Computed values

- monoclinic scandium orthotantalate (C2/c), biaxial ε∥ = -1.2%, (001) plane: HSE06 hybrid DFT volume 11 Å³/atom
- GaAlSb2 (R3m): r2SCAN meta-GGA density 4.833 g/cm³, mean distance to the nearest neighbour 2.664 Å, lattice constant a 4.356 Å, lattice constant c 21.34 Å, mean distance from the Sb site to its 4 nearest neighbours 2.667 Å
- GaAl2P2Sb (I-4m2), +3% biaxial strain in the (001) plane: r2SCAN meta-GGA energy relative to the unstrained cell 14.64 meV/atom, mean in-plane stress, positive in tension 3.276 GPa
- MnRuSn4 (I422): PBEsol+DMFT largest lasting moment of a d shell in the paramagnet 2.995 μB, largest instantaneous moment of a d shell 3.253 μB
- orthorhombic In2Ga4AlP7 (Imm2): DFT (PBEsol) energy of formation -0.4 eV/atom
- Nb4Si3GeS4 (I-42m): r²SCAN+D3(BJ) (remark: without LO-TO splitting) top optical phonon 473 cm-1
- Z-phase TaCrN, biaxial ε∥ = +1%, (100) plane: r²SCAN+SOC computed band gap 0.0 eV
- Ru2Pt (P-62m): DFT (PBEsol) density of states within about 0.2 eV of the Fermi level 1.183 states/eV per atom, Drude plasma energy (mean over directions) 5.676 eV, Drude plasma energy (along c) 6.049 eV, resistivity times mean free path, ρλ (mean over directions) 6.114 10⁻¹⁶ Ω m², resistivity times mean free path, ρλ (in the basal plane) 7.277 10⁻¹⁶ Ω m², resistivity times mean free path, ρλ (along c) 4.633 10⁻¹⁶ Ω m²
- tetragonal Zr2Ti2GeSi (P4mm): OFR2 volume 18 Å³/atom
- hexagonal Y2ZrAl6 (P6/mmm): PET-OMat-S (machine-learned potential) shear modulus (Hill average) 62.15 GPa, Young's modulus (Hill average) 148.7 GPa, elastic constant C11 175.4 GPa, elastic constant C12 45.72 GPa, elastic constant C13 49.11 GPa, elastic constant C33 111.2 GPa
- hexagonal LaInS2 (P6_3/mmc): mBJ computed smallest direct gap 2.157 eV
- orthorhombic CoCuAu8 (Cmmm): HSE06 hybrid DFT (remark: not the ground state) computed band gap 0.0 eV
- rhombohedral ordered In0.5Al0.5P (R3m): M11 computed band gap 6.8 eV; vs experimental value: In0.5Al0.5P (zincblende random alloy, F-43m): smallest direct gap 2.6 eV (film, low-temperature optical absorption)
- monoclinic Cs2CaZn2Se3S (Cm): DFT (PBEsol) shear modulus (Hill average) 17.62 GPa, Young's modulus (Hill average) 43.67 GPa, Poisson's ratio (Hill average) 0.239, longitudinal speed of sound in a polycrystal 3.317 km/s, transverse speed of sound in a polycrystal 1.942 km/s
- orthorhombic Sc2Pd2Zn (Immm): HSE06 hybrid DFT density of states within about 0.2 eV of the Fermi level 0.513 states/eV per atom
- tetragonal Au2ZrAl (P4/mmm): DFT (PBEsol) volume 17 Å³/atom
- CeY3Ag2 (P4/mmm): TM (remark: doubtful: the average over energy may be far from the value at the Fermi level itself, and can even change the other way) density of states within about 0.4 eV of the Fermi level 1.513 states/eV per atom
- cubic Rb2CaMgF6 (Fm-3m), under an applied pressure of 4.5 GPa: HISS volume 14 Å³/atom
- RbK3Na2Sb2 (P3m1): LC-ωPBE computed smallest direct gap 4.921 eV, shear modulus (Hill average) 10.99 GPa, Young's modulus (Hill average) 27.05 GPa, elastic constant C11 36.28 GPa, elastic constant C12 10.23 GPa, elastic constant C13 7.44 GPa
- trigonal HfV2S4Se2 (P-3m1): DFT-LDA (remark: doubtful) volume 18 Å³/atom
- rhombohedral VFe4AlSi2 (R-3m), biaxial ε∥ = -0.75%, (10-10) plane: r2SCAN meta-GGA volume 11 Å³/atom
- tetragonal WRu2Ni (P4/mmm), ε_[001] = -2%, uniaxial: optB86b-vdW density of states within about 0.2 eV of the Fermi level 0.605 states/eV per atom, mean Fermi velocity 4.541 10⁵ m/s, energy relative to the unstrained cell 3.963 meV/atom, uniaxial stress, positive in tension -4.668 GPa
- tetragonal GaAl2Sb3 (I-4m2): DD-PBE0 computed smallest direct gap 1.001 eV
- trigonal GaB2P3 (P3m1): SCAN (remark: doubtful: the gap is so narrow that the bands may be inverted) mean electron mass 0.33 m_e